SmIrIn2 (space group Cmcm)
functional: r2SCAN+rVV10
average volume per atom: 22.0 Å3/atom

boron subphosphide (B6P) (space group R-3m), (10-10) facet
functional: r2SCAN+rVV10
γ_surf: 3.67 J/m^2

ZnAl(HAsO4)(AsO4)·2H2O (space group P21), no spin
functional: r2SCAN+rVV10
enthalpy of formation: -1.56 eV atom⁻¹

tricalcium uranate (Ca3UO6) (space group R-3), (11-20) facet, differently terminated
functional: DFT-r2SCAN
γ_surf: 1.10 J/m^2

RuGa2 (space group Fddd)
functional: DFT-HSE06
hole Fermi surface complexity factor (HSE06): 1.1
smallest principal hole effective mass (HSE06): 0.12 m₀
HSE06-calculated hole mass m_h along the highest-mass direction: 0.28 m₀
smallest HSE06-calculated vertical energy distance from the hole band to the next band near the VB edge: 1.28 eV
assured N_v*K* for holes (HSE06): 1.1
assured HSE06 hole DOS effective mass: 0.20 m₀

Mg5Se4S (space group Cmc21), ion: Mn2+
functional: a hybrid's calculation of manganese's light (HSE06 ΔSCF on r2SCAN+U's structure, scaled to measurement)
Mn²⁺ emission energy: 2.24 eV

Mg17HgAl11(110) slab (space group Cm)
functional: RPBE
RPBE ΔE_ads(*N): -0.60 eV

Hf4InN (space group P2/m)
functional: DFT-PBEsol
net magnetization: 0.00 Bohr magnetons per atom

Hf3Zr2Ge3 (space group Cmcm)
functional: DFT-r2SCAN
bulk modulus B_0: 136 GPa

ZnCN2 (space group R-3m)
functional: DFT-r2SCAN
enthalpy of formation: -0.10 eV atom⁻¹

Nb3Mo7(100) slab (space group C2/m)
functional: r2SCAN+rVV10
γ_surf: 3.37 J/m^2

Ag7Cd4NiGe4S16 (space group P1)
functional: r2SCANh
theoretical band gap: 1.08 eV